## ordered ZnSe0.5S0.5 (space group P-4m2), N_Se, (001)-oriented, in-plane biaxial strain of +2%, 1 of 8 sites doped
PBEsol results
unit-cell edge length a: 3.966 Å
lattice parameter c: 5.190 Å
average distance from the dopant site to its 4 nearest neighbors: 1.958 Å
relative change in volume per atom: -3.319 %

## ordered Sn0.2Ge0.8 (space group Cm)
PBEsol results
unit-cell edge length a: 7.177 Å
b-axis lattice constant: 20.68 Å
lattice parameter c: 4.141 Å

## SnSi5C6 (space group P3m1)
PBE results
unit-cell edge length a: 3.177 Å
lattice parameter c: 15.67 Å

## NbMo2 (space group P-3m1), Ta_Nb, Ta doping level: 25%
r2SCAN results
unit-cell edge length a: 4.510 Å
lattice parameter c: 2.785 Å
average distance from the dopant site to its 8 nearest neighbors: 2.777 Å
relative change in volume per atom: 0.106 %

## LaLuO3 (space group P3m1), Hf_Lu (site 2 of 3), Hf doping level: 11.1%
PBEsol results
unit-cell edge length a: 3.744 Å
lattice parameter c: 17.60 Å
average distance from the dopant site to its 4 nearest neighbors: 2.176 Å
relative change in volume per atom: -0.083 %

## ordered Ge0.3125Si0.6875 (space group Pm), Ga_Ge (site 3 of 5), 1-in-10 replacement
PBEsol results
unit-cell edge length a: 6.780 Å
b-axis lattice constant: 3.871 Å
lattice parameter c: 12.97 Å
average distance from the dopant site to its 4 nearest neighbors: 2.415 Å
relative change in volume per atom: 0.099 %

## ordered In0.75Ga0.25P (space group Amm2), Pb_Ga, (001)-oriented, in-plane biaxial strain of -0.75%, 1 of 4 sites doped
PBEsol results
unit-cell edge length a: 4.048 Å
b-axis lattice constant: 8.100 Å
lattice parameter c: 11.85 Å
average distance from the dopant site to its 4 nearest neighbors: 2.694 Å
relative change in volume per atom: 1.832 %

## HfO2 (space group P-3m1)
r2SCAN+D3(BJ) results
unit-cell edge length a: 3.214 Å
lattice parameter c: 4.590 Å

## TiPtSe3Te (space group Cm)
PBE+D3(BJ) results
unit-cell edge length a: 13.40 Å
b-axis lattice constant: 3.624 Å
lattice parameter c: 6.119 Å
ρ: 7.623 g/cm3
average nearest-neighbor distance: 2.512 Å
β angle of the conventional unit cell: 117.0 deg

## ordered CdS0.5Se0.5 (space group P-4m2), P_S, 1-in-8 replacement
r2SCAN results
unit-cell edge length a: 4.247 Å
lattice parameter c: 5.999 Å
average distance from the dopant site to its 4 nearest neighbors: 2.505 Å
relative change in volume per atom: -0.032 %

## In2AlP3 (space group P3m1), Ge_P (next to 1 Al and 3 In), 1-in-12 replacement
PBE results
unit-cell edge length a: 4.102 Å
lattice parameter c: 10.21 Å
average distance from the dopant site to its 4 nearest neighbors: 2.574 Å
relative change in volume per atom: 1.086 %

## CuInS2 (space group P63/mmc), Ni substituting for Cu, 1 in 8
PBE results
unit-cell edge length a: 3.934 Å
lattice parameter c: 14.06 Å
average distance from the dopant site to its 2 nearest neighbors: 2.105 Å
relative change in volume per atom: -0.213 %

## ordered Hf0.25Zr0.25Ti0.5Si2 (space group C2), As_Si (site 4 of 6), 1-in-24 replacement
r2SCAN results
unit-cell edge length a: 3.607 Å
b-axis lattice constant: 14.23 Å
lattice parameter c: 7.224 Å
average distance from the dopant site to its 8 nearest neighbors: 2.676 Å
relative change in volume per atom: 0.704 %

## PdNiB (space group Pmn2_1)
PBE results
unit-cell edge length a: 3.063 Å
b-axis lattice constant: 4.519 Å
lattice parameter c: 4.952 Å
ρ: 8.525 g/cm3
average nearest-neighbor distance: 2.020 Å
shortest interatomic distance d_min: 1.969 Å

## SrTiO3 (space group Cm), substitutional vanadium on the Ti site, 16.7% V doping, +0.75% biaxial strain in the (11-20) plane
PBE results
unit-cell edge length a: 5.636 Å
b-axis lattice constant: 5.529 Å
lattice parameter c: 3.981 Å
average distance from the dopant site to its 6 nearest neighbors: 1.959 Å
relative change in volume per atom: -0.546 %

## ZrCuSiP (space group P4/nmm)
PBEsol results
unit-cell edge length a: 3.563 Å
lattice parameter c: 9.359 Å
ρ: 5.977 g/cm3
average nearest-neighbor distance: 2.501 Å
shortest interatomic distance d_min: 2.404 Å
measured: a = 3.567, c = 9.447 Å

## ordered Ta0.5Nb0.5C (space group R-3m)
r2SCAN results
unit-cell edge length a: 3.161 Å
lattice parameter c: 15.51 Å
ρ: 11.06 g/cm3
average nearest-neighbor distance: 2.229 Å
shortest interatomic distance d_min: 2.223 Å

## ScAlO3 (space group R32)
PBEsol results
unit-cell edge length a: 5.069 Å
lattice parameter c: 13.56 Å
ρ: 3.959 g/cm3
average nearest-neighbor distance: 1.956 Å
average nearest-neighbor distance around Al (CN = 6): 1.952 Å
measured: ScAlO3 (perovskite, Pnma): density 4.28 g/cm³

## ordered W0.5Mo0.5N (space group P3m1), biaxially strained by -1.6% in the (0001) plane
PBE results
unit-cell edge length a: 2.812 Å
lattice parameter c: 11.63 Å

## GeSi3 (space group P3m1)
PBE results
unit-cell edge length a: 3.921 Å
lattice parameter c: 19.18 Å

## GaAlN2 (space group R-3m), C substituting for N, 7.14% C
PBE results
unit-cell edge length a: 2.961 Å
lattice parameter c: 14.53 Å
average distance from the dopant site to its 6 nearest neighbors: 2.089 Å
relative change in volume per atom: 1.116 %

## KMo3Te3 (space group P6_3/m)
PBEsol results
unit-cell edge length a: 9.568 Å
lattice parameter c: 4.567 Å
measured: a = 9.6, c = 4.6 Å

## TiGaAl (space group I4_1md)
PBEsol results
unit-cell edge length a: 3.911 Å
lattice parameter c: 24.13 Å

## InGaAlSb3 (space group P3m1), Cd_In, 1 in every 4, with +1% equibiaxial strain parallel to (0001) in the ordered crystal's frame
PBE results
unit-cell edge length a: 4.548 Å
lattice parameter c: 10.98 Å
average distance from the dopant site to its 4 nearest neighbors: 2.819 Å
relative change in volume per atom: 0.216 %

## HfZrSe2Te2 (space group P2/m), Sb substituting for Te, 25% Sb
PBE+D3(BJ) results
unit-cell edge length a: 6.358 Å
b-axis lattice constant: 3.709 Å
lattice parameter c: 6.585 Å
average distance from the dopant site to its 3 nearest neighbors: 2.901 Å
relative change in volume per atom: -2.274 %

## MgCuO2 (space group P2_1/m)
r2SCAN results
unit-cell edge length a: 7.442 Å
b-axis lattice constant: 2.861 Å
lattice parameter c: 7.462 Å

## Ga2AlSb3 (space group P1)
PBE results
unit-cell edge length a: 4.401 Å
b-axis lattice constant: 7.627 Å
lattice parameter c: 11.63 Å

## ordered Hf0.5Zr0.5O2 (space group P2_1), Sc_Zr, 1-in-4 replacement
PBE results
unit-cell edge length a: 5.208 Å
b-axis lattice constant: 5.210 Å
lattice parameter c: 5.339 Å
average distance from the dopant site to its 7 nearest neighbors: 2.197 Å
relative change in volume per atom: -0.259 %

## CdBiS2Br (space group C2/m)
r2SCAN results
unit-cell edge length a: 13.08 Å
b-axis lattice constant: 4.031 Å
lattice parameter c: 9.655 Å
ρ: 6.076 g/cm3
average nearest-neighbor distance: 2.650 Å
β angle of the conventional unit cell: 91.53 deg
measured: a = 12.977 Å (293.15 K, X-ray diffraction, on the paper's own axes)

## Ti3Ta2Nb3C4 (space group P3m1), Cl_C (site 1 of 4), Cl doping level: 8.33%
PBEsol results
unit-cell edge length a: 3.094 Å
lattice parameter c: 19.65 Å
average distance from the dopant site to its 6 nearest neighbors: 2.330 Å
relative change in volume per atom: 1.935 %

## ordered In0.5Ga0.5S0.25Se0.75 (space group Cm)
PBE+D3(BJ) results
unit-cell edge length a: 16.32 Å
b-axis lattice constant: 3.837 Å
lattice parameter c: 6.689 Å
ρ: 5.105 g/cm3
average nearest-neighbor distance: 2.481 Å
β angle of the conventional unit cell: 97.85 deg

## W2MoS6 (space group Cm)
rVV10 results
unit-cell edge length a: 16.72 Å
b-axis lattice constant: 3.217 Å
lattice parameter c: 6.476 Å